Computed values

r2SCAN meta-GGA predicts that a neutral Sn-site vacancy (V_Sn) (site 2 of 4) in Sn4Ge2STe5 (P3m1) (36-atom supercell, referenced to the pure elements) has a defect formation energy of 0.69 eV.
HISS gives a neutral Ca interstitial in Ca2Ni2GaC (Immm) (24-atom cell) a N(E) within ~0.4 eV of EF of 0.270 states/eV per atom.
GGA-PBEsol predicts that CuRhCo12Pd2 (Imm2) has an enthalpy of formation of 0.05 eV/atom.
GGA-PBEsol gives Hf3Nb2C3N2 (I4/mmm) an enthalpy of formation of -1.22 eV/atom.
Experiment gives WV2O6 (P42/mnm) an ordered moment of 0.9 μB (for V, neutron powder diffraction). r2SCAN+rVV10 predicts that trirutile WV2O6 has a N(E) within ~0.4 eV of EF of 0.371 states/eV per atom, a DOS spin polarization near EF of 99.21 % and a largest local spin magnetic moment μ_spin of 1.562 Bohr magnetons.
r2SCAN+D3(BJ) gives a sheet of SnTaVS6 (Cm) (1 layer) a nearest-neighbor distance averaged over all atoms of 2.430 angstrom, a vertical distance between the top and bottom atoms of 2.905 angstrom, a unit-cell parameter a of 3.481 angstrom and a cell parameter along the b axis of 18.47 angstrom.
HSE06 hybrid DFT predicts that Bi replacing Sn (Bi_Sn) (site 2 of 4) in SnGe2 (Pmm2) (1 out of 8) has a N(E) within ~0.4 eV of EF of 0.176 states/eV per atom.
SCAN predicts that Al2GeO5 (Cmcm) has a calculated bandgap of 4.84 eV.
LAK gives a neutral Si-on-Pt antisite defect (Si_Pt) in PtNi2Si3 (R3m) (24-atom supercell, referenced to the pure elements) (remark: doubtful: it includes the strain energy of another functional's geometry) a defect formation energy of 0.72 eV.
TM gives Hf3ZrO (Pm-3m) a N(E) within ~0.4 eV of EF of 0.744 states/eV per atom.
PET-MAD-S 1.6 (machine-learned potential) predicts that the (0001) facet of Fr3As (P63/mmc) (17.0 Å thick film) has a surface energy σ of 0.17 J/m2.
B1WC predicts that S substituting for Te in Rb2TeCl2Br4 (I4/m) (1 in 4) has a calculated largest eigenvalue gap in the neighborhood of the Fermi level of 2.507 eV and a calculated gap between the highest occupied and lowest unoccupied levels of 2.507 eV.
rMS-RPBEl predicts that a neutral Mg vacancy (site 3 of 5) in Mg15Mn (P-6m2) (48-atom cell) has a N(E) within ~0.4 eV of EF of 0.406 states/eV per atom, a DOS spin polarization near EF of -16.27 %, a M_tot per cell of 12.32 Bohr magnetons and a largest local spin magnetic moment μ_spin of 4.031 Bohr magnetons.
PET-OMAD-S (machine-learned potential) gives a neutral Zn-on-In antisite defect (Zn_In) in Au2Zn2In (I4/mmm) (25-atom supercell, referenced to the pure elements) a defect formation energy of 0.27 eV.
r2SCAN meta-GGA gives Ta6Mo3W2Co (Immm) an atomic volume of 16.3 Å³/atom.
r2SCAN meta-GGA predicts that Si replacing Ga (Si_Ga) (5-fold site) in SrPtGa3 (C2/c) (1 out of 18) has a ΔE_sub of -0.02 eV.
HSE06 hybrid DFT gives Sb replacing Te (Sb_Te) (site 2 of 2) in Cd4STe3 (Pmm2) (1 out of 12) (remark: doubtful: it includes the strain energy of another functional's geometry) a ΔE_sub of 2.14 eV.
HSE06 hybrid DFT predicts that Sr4HfTi3O11 (Pm) (remark: doubtful: it includes the strain energy of another functional's geometry) has an excess enthalpy over a mechanical mixture of Pmm2 Sr4Ti4O11 and Pmm2 Sr4Hf4O11 of -3.433 meV/atom.
r2SCAN meta-GGA gives the (0001) facet of TiCo3 (P63/mmc) (6.2 Å thick film) (remark: doubtful) a surface energy σ of 2.39 J/m2.
DD-r2SCANH gives B replacing Ga (B_Ga) (next to 1 As and 3 P) in InGa3P3As (Amm2) (1 out of 12) a calculated largest eigenvalue gap in the neighborhood of the Fermi level of 1.661 eV and a calculated gap between the highest occupied and lowest unoccupied levels of 1.661 eV.
GGA-PBEsol predicts that the (100) facet of ScHfSn (P4/nmm) (10.5 Å thick film) has a vacuum work function of 3.78 eV.
GGA-PBEsol predicts that SrAgCu (I-4m2) has a C33 of 89.28 GPa, a C44 of 19.52 GPa, a Voigt-Reuss-Hill Poisson ratio ν_VRH of 0.337, a longitudinal wave velocity of the polycrystalline aggregate of 3.540 km/s, a polycrystalline transverse sound velocity of 1.756 km/s and a Debye temperature from elastic wave velocities of 203.9 K.
CHGNet 0.3.0+D3(BJ) (machine-learned potential) gives a 2D form of MoSeTe (P63mc) (2 ML) a cleaving energy of 0.65 J/m2.
HISS gives rhombohedral bismuth (R-3m) (remark: doubtful) a N(E) within ~0.4 eV of EF of 0.089 states/eV per atom.
DFT-LDA predicts that O substituting for N in U2N2Te (I4/mmm) (1 in 10) (remark: doubtful: it includes the strain energy of another functional's geometry) has a ΔE_sub of -2.28 eV.
GGA-PBEsol gives a slab cut parallel to the (11-20) plane of KCuTe (ca. 11 Å thick, in the ordered crystal's own setting, outermost K sites occupied by Cs) a nearest-neighbor distance averaged over all atoms of 2.778 angstrom, a vertical distance between the top and bottom atoms of 9.793 angstrom and a nearest-neighbor distance between a substituted site and the rest of the film of 3.697 angstrom.
r2SCAN+rVV10 predicts that the (110) facet of Mn2IrAl (F-43m) (8.3 Å thick film) has a net magnetization of 2.04 μB/atom.
MS0 gives SrAuAg2 (R3m) a N(E) within ~0.2 eV of EF of 0.325 states/eV per atom and an avg. Fermi velocity vF of 8.213 10⁵ m/s.
r2SCAN meta-GGA predicts that a neutral O-site vacancy (V_O) (site 2 of 3) in KNaGeO3 (Pna21) (48-atom host supercell) has a calculated largest eigenvalue gap in the neighborhood of the Fermi level of 3.024 eV and a calculated gap between the highest occupied and lowest unoccupied levels of 3.024 eV.
GGA-PBEsol gives a neutral native Li interstitial (Li_i) in Li3SbNi2O6 (C2/m) (36-atom host supercell) a M_tot per cell of 11 Bohr magnetons and a largest local spin magnetic moment μ_spin of 1.500 Bohr magnetons.
r2SCAN meta-GGA predicts that Fe3Pt (P63/mmc) has a softest optical mode frequency at q = 0 (negative if unstable) of 17.27 cm^-1.
GGA-PBEsol gives a neutral Ag-site vacancy (V_Ag) (site 3 of 3) in Ca2Ag4ZnAl3 (P-4m2) (30-atom supercell, referenced to the pure elements) a defect formation energy of 1.01 eV.